Q: What does PBEsol give for MgLa2Y in P4mm (+1.6% biaxial strain in the (001) plane)?
A: The volume is 31.0 Å³ per atom.

Q: What does HSE06 give for tetragonal ZrAu5Sb in P4/mmm?
A: The volume is 20.5 Å³ per atom.

Task: estimate the r²SCAN result for trigonal WV3N4 in P3m1.
Answer: volume 10.9 Å³ per atom

Task: estimate the AM05 result for PbGe2Si5 in I-42m.
Answer: volume 22.9 Å³ per atom

Q: What does r²SCAN+rVV10 give for rhombohedral BaPbI in R-3m?
A: The volume is 43.4 Å³ per atom.

Q: What does r²SCAN+rVV10 give for tetragonal YRh2Sn in I4/mmm?
A: The volume is 17.8 Å³ per atom.

Task: estimate the PBEsol result for rhombohedral AlBN2 in R3m (+1.6% uniaxial deformation along [0001]).
Answer: volume 8.3 Å³ per atom

Q: What does r²SCAN give for YScInN3 in P3m1 (-3% biaxial strain in the (0001) plane)?
A: The volume is 12.3 Å³ per atom.

Task: estimate the r²SCAN result for YNi2Ge in P63/mmc.
Answer: volume 16.2 Å³ per atom

Q: What does PBEsol give for CdHg5Te6 in P3m1 (+1.6% uniaxial strain along [0001])?
A: The volume is 34.7 Å³ per atom.

Experiment gives ScVO4 (I41/amd) a volume of 11.79 Å³/atom (296 K, diffraction).
Task: estimate the WC result for zircon-type scandium vanadate in I41/amd.
Answer: volume 11.6 Å³ per atom

Q: What does rVV10 give for trigonal ordered W0.25Mo0.75S1.5Te0.5 in P3m1?
A: The volume is 20.4 Å³ per atom.

In the lab, LuNi4Sn (F-43m) shows a volume of 14.18 Å³/atom (diffraction).
Q: What does HSE06 give for LuNi4Sn in Cmmm?
A: The volume is 14.8 Å³ per atom.

Q: What does HSE06 give for orthorhombic In5NAs4 in Imm2?
A: The volume is 25.3 Å³ per atom.

Q: What does r²SCAN give for rhombohedral SnZrCl6 in R-3 (-0.8% uniaxial deformation along [0001])?
A: The volume is 28.0 Å³ per atom.

Measurements on unstrained ZnS (P63mc) find a volume of 19.81 Å³/atom (diffraction).
Q: What does WC give for wurtzite ZnS in P63mc (-1.5% uniaxial strain along [1-100])?
A: The volume is 19.1 Å³ per atom.

In experiments on LuZn (Pm-3m), the volume is 21.27 Å³/atom (diffraction).
Task: estimate the PET-OMAD-S (machine-learned potential) result for B2 LuZn in Pm-3m.
Answer: volume 20.1 Å³ per atom

Q: What does AM05 give for hexagonal BaNi3Ga2 in P6/mmm?
A: The volume is 16.0 Å³ per atom.

Q: What does HSE06 give for monoclinic Cs2ScBiTe4 in P2/m?
A: The volume is 38.6 Å³ per atom.

Task: estimate the r²SCAN result for monoclinic In4Al2AsPSb4 in C2 (pressure: 3 GPa).
Answer: volume 28.8 Å³ per atom

Task: estimate the rigid-ion Morse (force field) result for hexagonal Mg2ZnO3 in P-6m2 (+1% equibiaxial strain in (0001)).
Answer: volume 11.3 Å³ per atom

Task: estimate the r²SCAN result for CdHgZn3S3Te2 in Cm.
Answer: volume 25.1 Å³ per atom

Q: What does PET-OMat-S (machine-learned potential) give for monoclinic In2AlGaN3Sb in Pm?
A: The volume is 17.4 Å³ per atom.

Q: What does r²SCAN give for HfTi2AlC4 in Pmmm?
A: The volume is 10.7 Å³ per atom.